DFT results

[r²SCAN+U] Cu2Zn(PO4)(OH)3·2H2O (space group P21/c): volume = 9.1 Å³ per atom; vs lab value: volume 9.18 Å³/atom (296 K, diffraction)
[r²SCAN] monoclinic ordered LiGaSe1.5S0.5 (space group C2): electron density of states mass = 0.31 m_e, effective density of conduction states at 300 K = 4.3e+18 per cm³, distance to the next conduction band = 0.59 eV, hole mass = 0.80 m_e, hole density of states mass = 0.94 m_e, effective density of valence states at 300 K = 2.3e+19 per cm³
[r²SCAN] Cu2O(AsO4) (space group Pc): formation energy = -0.94 eV per atom
[r²SCAN] monoclinic YZnGa3 (space group C2): volume = 18.4 Å³ per atom
[r²SCAN] tetragonal UAu2Si2 (space group I4/mmm): electrons per atom (filled shells, Si 3p) = 3.0, band centre from the Fermi level (filled shells, Si 3p) = -4.22 eV
[r²SCAN] tetragonal Ta2RhCu (space group P4mm): interband ε2 (3 eV) = 22, interband ε2 (5 eV) = 12
[r²SCAN] rhombohedral Sc4CuAu2Ga (space group R-3m): electrons per atom (filled shells, Sc 3d) = 1.9, band centre from the Fermi level (filled shells, Sc 3d) = -2.24 eV, electrons per atom (filled shells, Cu 3d) = 9.7, band centre from the Fermi level (filled shells, Cu 3d) = -3.18 eV, electrons per atom (filled shells, Au 5d) = 9.5, band centre from the Fermi level (filled shells, Au 5d) = -5.38 eV
[r²SCAN] La3Co2In4 (space group P-6): resistivity times mean free path along worst axis = 119 ×10⁻¹⁶ Ω m²
[r²SCAN] trigonal LiInSiF6 (space group P312): quadrupole coupling size (In) = 66.0 MHz, highest NQR line (In) = 11.0 MHz, field gradient Vzz (Si) = 0.096 ×10²¹ V/m², field gradient's asymmetry (Si) = 0.00, field gradient Vzz (F) = 11.5 ×10²¹ V/m², field gradient's asymmetry (F) = 0.19
[r²SCAN] trigonal Cs2SiH6 (space group P-3m1): electron density of states mass = 0.42 m_e, effective density of conduction states at 300 K = 6.7e+18 per cm³, distance to the next conduction band = 1.37 eV, hole mass = 1.8 m_e, hole density of states mass = 6.1 m_e, effective density of valence states at 300 K = 3.7e+20 per cm³
[r²SCAN] hexagonal Ti6BAs2 (space group P-62m): plasma frequency = 1.99 eV, rms Fermi velocity = 2.49 ×10⁵ m/s, resistivity times mean free path = 33.1 ×10⁻¹⁶ Ω m², lowest plasma frequency = 1.24 eV, highest plasma frequency = 2.96 eV, resistivity times mean free path along best axis = 15.5 ×10⁻¹⁶ Ω m²
[r²SCAN+U] orthorhombic Ba2MoO4 (space group Immm): mean Bader basin volume (Ba) = 23.1 Å³, mean Bader basin volume (Mo) = 10.3 Å³, mean Bader basin volume (O) = 13.6 Å³
[r²SCAN] monoclinic Fe5Ni7 (space group C2/m): elastic constant (C11) = 248 GPa, elastic constant (C12) = 191 GPa, elastic constant (C13) = 146 GPa, elastic constant (C22) = 239 GPa, elastic constant (C23) = 184 GPa, elastic constant (C33) = 243 GPa
[r²SCAN] La3SiO2N3 (space group Fmm2): electron mass (along b) = 0.81 m_e, electron mass (along a) = 1.5 m_e, electron mass (along c) = 2.3 m_e
[r²SCAN] monoclinic C7H9AuCl2N (space group C2/m): r2SCAN gap without the coupling = 1.45 eV
[r²SCAN+rVV10 shifted to the HSE06 gap] triclinic C14H12O3 (space group P-1): refractive index at 589 nm (at 44° from c) = 1.65, refractive index at 589 nm (at 32° from b) = 1.81, refractive index at 589 nm (at 46° from c) = 1.93